{"formula": "sphalerite-type cadmium selenide", "lab value": "band gap = 1.7 eV (zincblende, 300 K)", "xc": "HSE06@PBE", "theoretical band-gap energy [eV]": 1.40}
{"formula": "HfAs2O6F2", "sg": "P-3m1", "xc": "PBEsol", "theoretical minimum direct band gap [eV]": 3.798}
{"formula": "Zn-Cu-Ga-Al compound ZnCuGaAl", "sg": "Cmme", "xc": "PET-OMat-S (machine-learned potential)", "remark": "doubtful: it relaxed to a cell whose proportions differ from the given one's by over 8%; without LO-TO splitting", "ω_max(Γ) [1/cm]": 328}
{"formula": "half-Heusler IrTiAs", "sg": "F-43m", "case": "at 2 gigapascals", "xc": "HSE06", "remark": "without LO-TO splitting", "ω_max(Γ) [1/cm]": 268}
{"formula": "Al4CdAs4Te", "sg": "R3m", "xc": "HSE06", "theoretical minimum direct band gap [eV]": 1.562, "direction-averaged hole mass mh (harmonic mean) [m₀]": 0.376}
{"formula": "TaSi", "sg": "I41/amd", "xc": "mBEEF", "DOS within ~0.2 eV of EF [states/eV per atom]": 0.632, "avg. Fermi velocity vF [10⁵ m/s]": 5.111}
{"formula": "hafnium germanate", "sg": "Cmmm", "case": "at 10 gigapascals", "lab value": "HfGeO4 (I41/a) at ambient pressure: volume = 10.34 Å³/atom (diffraction)", "xc": "r²SCAN", "volume per atom [Å^3/atom]": 10.5}
{"formula": "Y2CaS3O", "sg": "Cm", "xc": "PBEsol", "direction-averaged hole mass mh (harmonic mean) [m₀]": 0.630, "G_Hill [GPa]": 38.00, "Hill-averaged Young's modulus [GPa]": 94.83, "Poisson's ratio (Voigt–Reuss–Hill average)": 0.248, "polycrystalline longitudinal sound velocity [km/s]": 5.666}
{"formula": "Ba2TeSe2S", "sg": "P1", "xc": "r²SCAN", "remark": "doubtful: the k-mesh, or the interpolation on it, may be too coarse", "direction-averaged hole mass mh (harmonic mean) [m₀]": 0.063, "energy of mixing ΔE_mix (reference states: Ba2Se3S and Ba2Te3S, both in space group P1) [meV/atom]": 4.204}
{"formula": "tantalum titanium silicide (TaTiSi)", "sg": "Cmcm", "xc": "r²SCAN", "volume per atom [Å^3/atom]": 15.8}
{"formula": "Ir-Ag-Cu-Al compound IrAg2CuAl4", "sg": "P3m1", "xc": "PET-MAD-S 1.6 (machine-learned potential)", "volume per atom [Å^3/atom]": 15.7}
{"formula": "indium cobalt bismuth antimonide (In4Co4BiSb3)", "sg": "P-43m", "xc": "PBEsol", "ΔHf [eV per atom]": -0.01}
{"formula": "germanium diselenide", "sg": "P41212", "xc": "PBEsol", "remark": "without LO-TO splitting", "ω_max(Γ) [1/cm]": 297}
{"formula": "Al3InSbAs3", "sg": "Pm", "xc": "r²SCAN", "volume per atom [Å^3/atom]": 25.8}
{"formula": "Al2In3AsSb4", "sg": "R3m", "case": "(0001) in-plane biaxial strain of -0.5%", "xc": "r²SCAN", "unit-cell edge length a [Å]": 4.444, "unit-cell parameter c [Å]": 54.80, "crystal density [g/cm³]": 5.104, "avg. NN distance rNN [Å]": 2.677, "smallest first-neighbour distance of indium [Å]": 2.695, "longest In bond length in the first coordination shell [Å]": 2.831}
{"formula": "Mg-Ti-Pt-Zn compound MgTiPtZn", "sg": "F-43m", "xc": "PET-OMat-S (machine-learned potential)", "bulk modulus B [GPa]": 120}